First-principles data

Calculations on lithium-doped ZnTe (10^18 cm⁻³) codoped with aluminum (10^20.6 cm⁻³) and grown at T = 1000 °C with anion share 0.4 with VASP (PBEsol with hybrid band edges) yield a log10 of the holes per cm³ of 16.63, a log10 of the solubility per cm³ of 21.17 and a supersaturation of -0.0926 eV.
Calculations on ScAlCO (P6_3mc) with r²SCAN yield an energy of formation of -1.93 eV/atom.
With r2SCAN+rVV10, we obtain for Na2Tb2ThCl12 (P1) an energy of formation of -2.54 eV/atom.
Calculations on ZrMnP (Pnma) with r²SCAN yield an energy of formation of -1.10 eV/atom.
Calculations on LiBi3O6 (R3) with r2SCAN+rVV10 yield a volume of 13.8 Å³/atom.
Calculations on the Pt-first type-A CoSi2 contact to 3 × 10²⁰ cm⁻³ doped Si with our DFT code (r2SCAN) yield a Fermi level's depth in the slab's own bands of 0.00 eV, a log10 of the n-type contact resistivity of -8.52 Ω cm² and a log10 of the p-type contact resistivity of -9.08 Ω cm².
Calculations on GdIr2 (Fd-3m) with r²SCAN yield a density of 16.62 g/cm³, an energy above competing phases of -170 meV/atom, a cohesive energy of 6.92 eV/atom and a states at Fermi level of 0.45 per eV per atom.
With G0W0 from r2SCAN, with the vacuum from r2SCAN, we obtain for a (1 0 0)-oriented surface of GaAsO4 (gallium(III) arsenate) (Cmmm) an ionisation energy by G0W0 of 9.44 eV and an electron affinity by G0W0 of 6.02 eV.
With r²SCAN, we obtain for Lu2SF4 (P4/mbm) a density of 6.42 g/cm³ and a cohesive energy of 6.02 eV/atom.
Calculations on SnS grown at 350 °C (anion share 1) with Tl at a doping level of 10^18.8 cm⁻³ with VASP (PBEsol with hybrid band edges) (remark: an upper limit) yield a log10 of the compensating charge per cm³ of 12.
Calculations on Si-doped GaAs (1×10¹³ cm⁻³) under −0.4% strain with VASP (r2SCAN) (remark: the next with an even envelope) yield a splitting to the next level of 14.7 meV.
Calculations on MgTeO3 (Pnma) with r2SCAN+rVV10 yield a volume of 11.9 Å³/atom.
Calculations on C2H4 bound to the Ca atom in the −3% strained MgO(001) surface with PySCF (PBE0-D3 in an embedded cluster) yield a binding energy of 0.335 eV.
With r²SCAN, we obtain for Eu2Ir2I (P-6m2) an energy of formation of -1.00 eV/atom.
With DD-RSH-CAM, with the vacuum from r2SCAN+rVV10, we obtain for the (001) surface of KPbOF (P4/nmm) an ionisation energy by DD-RSH-CAM of 6.04 eV and an electron affinity by DD-RSH-CAM of 0.62 eV.
Calculations on ThS (thorium monosulphide) (Fm-3m) with r²SCAN yield a volume of 23.4 Å³/atom. In experiments on it, the volume is 22.93 Å³/atom (diffraction).
With VASP (mBJ), we obtain for a 10-µm-thick 2H-SiC drift layer doped to 1 × 10¹⁶ cm⁻³ a breakdown voltage of 997 V, a peak field at breakdown of 1.88 MV/cm, an electrons' drift velocity at breakdown of 1.09 10⁷ cm/s and a holes' ionisation threshold of 4.67 eV.
With band alignment in G0W0 (on r2SCAN's bands), we obtain for a (0 0 1)-oriented surface of ThOS (thorium oxide sulfide) (P4/nmm) an ionisation energy by G0W0 of 7.37 eV and an electron affinity by G0W0 at the most stable face of 4.79 eV.
Calculations on Si: the Si(001) surface with 1 F added and 3 Si removed, structure 972ea4 with r²SCAN yield an energy from the start of -0.26 eV.
With r2SCAN+rVV10, we obtain for Sr2O(O2) (C2/m) an energy of formation of -2.48 eV/atom.
With r2SCANh, we obtain for K2NiF6 (dipotassium hexafluoronickelate) (Fm-3m) a theoretical least direct gap of 4.04 eV and a density of 3.22 g/cm³.
Calculations on 2% tensile-strained F–Si2–CN with a sheet hole concentration of 2.0×10¹³ cm⁻² with our DFT code (LDA, rigid bands) yield a Stark shift of the gap of 4 meV, a gate voltage of -3.87 V and a capacitance-equivalent thickness of 1.80 nm.
With our DFT code (r2SCAN), we obtain for GaSe grown at 900 °C (anion share 0.5) with Cd at a doping level of 10^17.5 cm⁻³ a log10 of the holes per cm³ of 17.10, a log10 of the compensating charge per cm³ of 15.39 and a supersaturation of -0.348 eV.
With r²SCAN, we obtain for SmRu2CP (Cmcm) a density of 8.81 g/cm³, an energy above competing phases of -38 meV/atom and a states at Fermi level of 0.31 per eV per atom.